With MACE-MPA-0 (machine-learned potential), we obtain for CrFeCo2N4 in Cm (under biaxial strain of -0.5% in the (001) plane) an energy relative to the unstrained structure of 0.235 meV per atom and an average in-plane normal stress (+ tensile, − compressive) of -0.756 GPa.

With DFT (PBEsol), we obtain for ReWS4 in P-3m1 (on the lattice of TaWS4) a total magnetic moment per atom of 0.0 Bohr magnetons per atom.

With vdW-DF-C09, we obtain for Pb3C2Ge in Imm2 (remark: without LO-TO splitting) an ω_max(Γ) of 467 cm⁻¹.

Calculations on Cs2RbYF6 in Fm-3m with DFT-LDA yield a calculated electronic band gap of 6.3 eV.

With r2SCAN meta-GGA, we obtain for PbZn3S4 in P3m1 a ΔEf of -0.8 eV/atom.

With SevenNet-0 (machine-learned potential), we obtain for ordered Ca0.5Sr0.5HfO3 in P4/mmm a compression modulus of 167 GPa.

With MACE-MPA-0 (machine-learned potential), we obtain for KPdS6I in P312 a ΔEf of 0.1 eV/atom.

Calculations on GeSn3 in P2/m with GFN1-xTB (tight binding) yield a volume per atom of 31 Å³/atom.

With DFT (PBE), we obtain for CuAu-ordered GaAlN2 in P-4m2 (+2% biaxial strain in the (001) plane, other dimensions held) (remark: without LO-TO splitting) an ω_max(Γ) of 634 cm⁻¹.

With RPBE, we obtain for PbSi3C2Ge2 in Cm (under biaxial strain of +1% in the (001) plane) a density of states N(E) averaged over approximately EF ± 0.2 eV of 0.261 states/eV per atom.

Calculations on In in Fm-3m with SCAN yield a density of states N(E) averaged over approximately EF ± 0.2 eV of 0.424 states/eV per atom and a Fermi velocity averaged over the Fermi surface of 15.33 10⁵ m/s.

Calculations on rutile WO2 in P42/mnm with DFT (PBE) yield a volume per atom of 11 Å³/atom. As measured, WO2 (P21/c) has a volume of 11.09 Å³/atom (diffraction).

Calculations on ordered AlAs0.5Sb0.5 in R3m with DFT-LDA yield a minimum optical phonon frequency ω_min at the Γ point (imaginary modes negative) of 56.38 cm⁻¹.

Calculations on Ag6InSn in P4/mmm (under biaxial strain of -3% in the (001) plane) with DFT-LDA yield a density of states N(E) averaged over approximately EF ± 0.2 eV of 0.292 states/eV per atom.

With DFT (PBEsol), we obtain for cubic calcium stannate a calculated minimum direct energy gap of 2.803 eV.

Calculations on ordered Cs0.5K0.5F in P4/mmm with HSE06@PBE yield a calculated minimum direct energy gap of 7.074 eV.

With PET-OMat-S (machine-learned potential), we obtain for B2 YRh in Pm-3m a compression modulus of 107 GPa.

Calculations on Ca6SnSiN2 in Fm-3m with r2SCAN meta-GGA yield a Voigt-Reuss-Hill Poisson ratio ν_VRH of 0.229, a polycrystalline longitudinal sound velocity of 6.088 km s⁻¹, a vt (polycrystal) of 3.608 km s⁻¹ and a Debye temperature ΘD from the average sound velocity of 420.7 K.

With DFT (PBEsol), we obtain for Ta2MoC3 in I4/mmm (-3% uniaxial deformation along [100]) a density of states N(E) averaged over approximately EF ± 0.2 eV of 0.377 states/eV per atom.

With DFT-LDA, we obtain for ordered Cd0.5Hg0.5Se in P-4m2 (under 2 GPa) a unit-cell parameter a of 4.234 Å, a lattice constant c of 5.963 Å, a ρ_calc of 7.316 g cm⁻³, an avg. NN distance rNN of 2.584 Å, a minimum first-shell distance around Cd of 2.578 Å and a distance from Cd to its farthest first-shell neighbor of 2.578 Å.

Calculations on ordered Cd0.5Zn0.5Sn2O5 in Amm2 with MACE-MPA-0 (machine-learned potential) (remark: without LO-TO splitting) yield an ω_max(Γ) of 689 cm⁻¹.

Calculations on HfGeSiO6 in P2 with DFT (PBEsol) yield a volume per atom of 18 Å³/atom.

With rev-vdW-DF2, we obtain for B8N7Sb in Fmm2 a volume per atom of 10 Å³/atom.

Calculations on AlB7N8 in P-6m2 with PBE+D3(BJ) yield a unit-cell parameter a of 2.610 Å, a lattice constant c of 26.88 Å, a ρ_calc of 2.248 g cm⁻³ and an avg. NN distance rNN of 1.507 Å.

With MACE-MPA-0 (machine-learned potential), we obtain for Ni2PtPd in P4/mmm a volume per atom of 13 Å³/atom.

Calculations on N2OCl in R-3m with rev-vdW-DF2 yield a volume per atom of 13 Å³/atom.

With DFT-LDA, we obtain for AuSiAs in F-43m a ΔEf of 0.2 eV/atom.

Calculations on gadolinium manganite in Pnma with PBE+U yield a unit-cell parameter a of 5.931 Å, a lattice parameter b of 7.541 Å and a lattice constant c of 5.392 Å. As measured, it has a = 5.866, b = 7.431, c = 5.318 Å (diffraction, on the paper's own axes).

Calculations on L12 PtNi3 in Pm-3m with DFT (PBEsol) yield a compression modulus of 238 GPa.

With DFT (PBEsol), we obtain for Co5Ni2SiGe3 in P-6m2 (under 3 GPa) a total magnetic moment per atom of 0.2 Bohr magnetons per atom.

Calculations on CaFe2B2O6 in I4/mcm with r2SCAN meta-GGA yield a total magnetic moment per atom of 0.0 Bohr magnetons per atom.

With PET-OMat-S (machine-learned potential), we obtain for Ru4RhCoAl6 in P4mm (under biaxial strain of +1.5% in the (001) plane) a volume per atom of 13 Å³/atom.